Computed values

1. phi-AgIn2 [I4/mcm], +0.8% biaxial strain in the (001) plane: PBEsol (remark: doubtful: the k-mesh, or the interpolation on it, may be too coarse) density of states within about 0.2 eV of the Fermi level 0.411 states/eV per atom
2. hcp Co, (0001) in-plane biaxial strain of +2%: PBE density of states within about 0.2 eV of the Fermi level 0.838 states/eV per atom, spin polarisation near the Fermi level -62.01 %, largest spin moment on one atom 1.678 μB [experiment: unstrained Co (P63/mmc): ordered moment 1.71 μB (powder, for Co)]
3. tetragonal BaFe2As2 [I4/mmm], (001) in-plane biaxial strain of -0.5%: revPBE (remark: doubtful) density of states within about 0.2 eV of the Fermi level 0.678 states/eV per atom
4. NiAs-type CrSe: PBEsol (remark: not the ground state) density of states within about 0.2 eV of the Fermi level 0.750 states/eV per atom, mean Fermi velocity 3.537 10⁵ m/s, spin polarisation near the Fermi level 44.10 %, largest spin moment on one atom 3.255 μB [experiment: ordered moment 2.9 μB (powder, for Cr, in the basal plane, neutron diffraction)]